- L10 PtFe (P4/mmm, tetragonal), at 6 GPa: r2SCAN density of states within about 0.4 eV of the Fermi level 0.677 states/eV per atom, largest spin moment on one atom 3.210 μB; vs observed: PtFe (P4/mmm): ordered moment 2.8 μB (for Fe, by neutron diffraction, on a bulk sample)
- Sn (Imma): PBEsol density of states within about 0.4 eV of the Fermi level 0.481 states/eV per atom
- PbTiCSn (P3m1, trigonal): rev-vdW-DF2 density of states within about 0.4 eV of the Fermi level 0.510 states/eV per atom
- Ti2CN (Cmmm), +3% shear strain between [100] and [010]: r2SCAN density of states within about 0.4 eV of the Fermi level 0.295 states/eV per atom, energy relative to the unstrained cell 6.011 meV/atom, shear stress 6.547 GPa
- VNbO4 (P2_1/c, monoclinic): PBEsol density of states within about 0.4 eV of the Fermi level 0.443 states/eV per atom, spin polarisation near the Fermi level 70.20 %, largest spin moment on one atom 1.296 μB
- PdSe2 (Pa-3): PBE density of states within about 0.4 eV of the Fermi level 0.590 states/eV per atom
- MoSiC2 (Ima2, orthorhombic): PBEsol density of states within about 0.4 eV of the Fermi level 0.489 states/eV per atom
- scheelite-type YCrO4, -2% (001) biaxial strain: PBE density of states within about 0.4 eV of the Fermi level 0.345 states/eV per atom, spin polarisation near the Fermi level 96.75 %, largest spin moment on one atom 0.756 μB, energy relative to the unstrained cell 8.643 meV/atom, mean in-plane stress, positive in tension -5.642 GPa
- Pd6Ge2Si (P-62m), P-62m order with 50% unlike pairs: PBE density of states within about 0.4 eV of the Fermi level 0.244 states/eV per atom
- Hf2TaNbC4 (Imma), Imma order with 46% unlike pairs: PBE density of states within about 0.4 eV of the Fermi level 0.290 states/eV per atom, energy relative to the P2/m order -0.082 meV/atom
- NbW3Se8 (Imm2, orthorhombic), -1.5% [001] uniaxial strain: optB88-vdW (remark: doubtful) density of states within about 0.4 eV of the Fermi level 0.269 states/eV per atom
- Sr2TiIrO6 (I4/m): r2SCAN (remark: doubtful: the average over energy may be far from the value at the Fermi level itself, and can even change the other way) density of states within about 0.4 eV of the Fermi level 0.358 states/eV per atom
- WRu3O8 (Pmmm, orthorhombic), +0.5% (001) biaxial strain: r2SCAN density of states within about 0.4 eV of the Fermi level 0.671 states/eV per atom, energy relative to the unstrained cell 0.968 meV/atom, mean in-plane stress, positive in tension 3.251 GPa
- CrVS4 (P2/m, monoclinic), -4.5% (001) biaxial strain: PBE+D3(BJ) (remark: doubtful) density of states within about 0.4 eV of the Fermi level 0.483 states/eV per atom, energy relative to the unstrained cell 34.46 meV/atom
- LuFe4P12 (Im-3): RPBE (remark: doubtful) density of states within about 0.4 eV of the Fermi level 0.267 states/eV per atom
- Sn4Ge9C3 (P3m1, trigonal): r2SCAN density of states within about 0.4 eV of the Fermi level 0.124 states/eV per atom